Simulation summary

LDA run on MgZnO2 (R3m), +1.2% biaxial strain in the (0001) plane finished: mean electron effective mass = 0.25 electron masses
r2SCAN run on perovskite NO2SrTa, +3% biaxial strain parallel to (100) finished: computed smallest direct gap = 1.295 eV [measured: unstrained NO2SrTa (perovskite, I4/mcm): optical gap = 2.1 eV (powder, 298 K, diffuse reflectance onset)]
MACE-MPA-0 (machine-learned potential) run on Cd4S2SeTe (P3m1, trigonal), 20% unlike-species pairs, P3m1 ordering finished: volume = 29.8 Å³ per atom
PBE run on C5TaZr4 (I4/mmm, tetragonal), [100] axis strained uniaxially by +1.6% finished: density of states within about 0.2 eV of the Fermi level = 0.201 states/eV per atom
MACE-MPA-0 (machine-learned potential) run on Ge3N8Si3 (Pm, monoclinic), [001] axis strained uniaxially by +1% finished: energy relative to the unstrained cell = 0.898 meV/atom, uniaxial stress, positive in tension = 2.485 GPa
PBEsol run on O4TiW (Imm2, orthorhombic), under biaxial strain of +3.6% in the (001) plane, other dimensions fixed finished: density of states within about 0.2 eV of the Fermi level = 0.360 states/eV per atom, mean in-plane stress, positive in tension = 10.93 GPa
PBEsol run on S6SnV2, atomically thin sheet finished: work function = 5.75 eV
PBE run on I6Li2PbSn (P4/m, tetragonal) finished: density = 4.079 g/cm³, mean distance to the nearest neighbour = 3.222 Å, lattice constant a = 8.563 Å, lattice constant c = 6.114 Å, mean distance from the Li site to its 4 nearest neighbours = 3.615 Å
revTPSS run on AlGa3In2N6 (Cm, monoclinic) finished: mean electron effective mass = 0.11 electron masses
PBE+D3(BJ) run on S4Se2Sn3, atomically thin sheet, -0.75% in-plane uniaxial strain perpendicular to the shortest lattice vector finished: electron affinity = 5.15 eV
LAK run on Sr2NCl (R-3m), -4.5% biaxial strain in the (0001) plane finished: volume = 22.0 Å³ per atom [measured: unstrained Sr2NCl (R-3m): volume = 22.81 Å³/atom (diffraction)]
PBE run on SnPbTe2, sheet (remark: doubtful) finished: ionization potential = 4.25 eV
PBE+U run on Co2O12Rb3Ta3 (P-62m, hexagonal) finished: net magnetic moment = 0.00 μB per atom
rev-vdW-DF2 run on ScGe2SbTe5 (P3m1), +1% uniaxial strain along [11-20] finished: hole mass (harmonic mean over directions) = 0.131 m_e, energy relative to the unstrained cell = 0.522 meV/atom, uniaxial stress, positive in tension = 0.608 GPa
rigid-ion Morse (force field) run on Ba2O6TiZr (P4mm, tetragonal) (remark: doubtful) finished: volume = 13.8 Å³ per atom
r2SCAN run on Cu4In3AlO8 (P2/m), +0.5% uniaxial strain along [001] finished: mean electron effective mass = 0.51 electron masses
PBEsol run on TiNi2In (Fm-3m), +1.5% biaxial strain in the (001) plane finished: volume = 13.9 Å³ per atom
RPBE+D3 run on BiSbSeTe2, atomically thin sheet (remark: doubtful) finished: electron affinity = 4.38 eV
PBE run on fcc Ni finished: net magnetic moment = 0.59 μB per atom [measured: saturation moment per atom = 0.6 μB (fcc)]
PBE run on Al2AsP (P3m1, trigonal), +1.2% biaxial strain parallel to (0001) finished: volume = 22.6 Å³ per atom
PET-OMat-S (machine-learned potential) run on Cu3NiPt (R3m, rhombohedral), +1% biaxial strain parallel to (0001) finished: energy relative to the unstrained cell = 2.527 meV/atom, mean in-plane stress, positive in tension = 3.154 GPa
MACE-MPA-0 (machine-learned potential) run on zinc-blende GaAs (F-43m), +3% biaxial strain in the (001) plane (remark: without LO-TO splitting) finished: highest zone-center phonon frequency = 238 cm⁻¹ [measured: unstrained GaAs (F-43m): highest zone-centre phonon = 269 cm⁻¹ (far-infrared ellipsometry)]
r2SCAN run on O3W (Pm-3m, cubic) finished: lowest optical phonon at the zone centre (negative if imaginary) = -324.5 cm⁻¹
PBEsol run on AgCu7O4 (C2/m, monoclinic), +3% biaxial strain parallel to (001) finished: longest distance from O to its first shell of neighbours = 1.857 Å, strain normal to the (001) plane = -4.997 %
PET-OMat-S (machine-learned potential) run on ZrHfGeN (R3m), -1.5% uniaxial strain along [0001] finished: energy relative to the unstrained cell = 0.922 meV/atom, uniaxial stress, positive in tension = -1.230 GPa
rev-vdW-DF2 run on PbS3Zr (R3m, rhombohedral) finished: formation energy = -1.18 eV per atom
PBEsol run on CsI6RbSn (F-43m, cubic), [111] axis strained uniaxially by +2.25% finished: lattice constant a = 11.56 Å, density = 4.720 g/cm³, mean distance to the nearest neighbour = 3.134 Å, shortest distance from I to its first shell of neighbours = 2.871 Å, longest distance from I to its first shell of neighbours = 2.871 Å, mean transverse strain = -0.442 %
HSE06 run on Pb3S2Se2Sn, atomically thin sheet (remark: doubtful) finished: electron affinity = 2.82 eV
vdW-DF-C09 run on O4Ru (C2/c, monoclinic), at p = 8 GPa finished: computed smallest direct gap = 1.914 eV
rigid-ion Morse (force field) run on Ba2O6SnTi (Pmm2, orthorhombic), +2% biaxial strain parallel to (001) (remark: doubtful) finished: volume = 13.7 Å³ per atom
PBE+D3(BJ) run on BiSbSTe2 (R3m), -1.2% biaxial strain in the (0001) plane finished: hole mass (harmonic mean over directions) = 0.182 m_e, energy relative to the unstrained cell = 2.059 meV/atom, mean in-plane stress, positive in tension = -0.948 GPa
PBEsol run on marcasite-type As2Ru, +2.4% biaxial strain parallel to (001) finished: volume = 17.2 Å³ per atom [measured: unstrained As2Ru (Pnnm): volume = 16.61 Å³/atom (diffraction)]